{"compound": "LiZrSe2", "space_group": "P-3m1", "system": "+0.75% uniaxial strain along [0001]", "method": "DFT-PBEsol", "remark": "without LO-TO splitting", "ω_max(Γ) [cm-1]": 322}
{"compound": "intermetallic PdAu5", "space_group": "Cmmm", "method": "DFT-r2SCAN", "a [Å]": 4.140, "lattice constant b [Å]": 12.20, "c-axis lattice parameter [Å]": 4.052, "ρ_calc [g/cm^3]": 17.71, "avg. NN distance rNN [Å]": 2.855}
{"compound": "magnesium cobalt arsenide Mg2Co3As", "space_group": "R-3m", "method": "DFT-HSE06", "remark": "doubtful: the run may have ended in a false, metastable or unconverged electronic or spin state", "density of states within about 0.2 eV of the Fermi energy [states/eV per atom]": 0.336, "spin polarization near EF [%]": -24.08, "maximum site-projected spin moment [Bohr magnetons]": 1.788}
{"compound": "15R-ZnS", "space_group": "R3m", "system": "under uniaxial strain of -4.5% in the [1-100] direction", "expt.": "unstrained ZnS (15-layer polytype, R3m): volume 19.85 Å³/atom (diffraction)", "method": "Stillinger-Weber (force field)", "mean atomic volume [A^3/atom]": 19.6}
{"compound": "intermetallic ZrTaMo2", "space_group": "Fm-3m", "method": "LDA (VWN)", "density of states within about 0.2 eV of the Fermi energy [states/eV per atom]": 1.176, "mean Fermi speed [10⁵ m/s]": 5.218}
{"compound": "lutetium tungsten fluoride LuWF6", "space_group": "Fm-3m", "method": "OFR2", "formation energy from the elements [eV/atom]": -2.72}
{"compound": "cesium gold copper selenide Cs2AuCuSe2", "space_group": "C2/m", "method": "DFT-r2SCAN", "remark": "doubtful", "hole effective mass (harmonic mean over directions) [mₑ]": 0.462}
{"compound": "Mo4ZnAlC2", "space_group": "P-6m2", "method": "DFT-HSE06", "formation energy from the elements [eV/atom]": -0.11}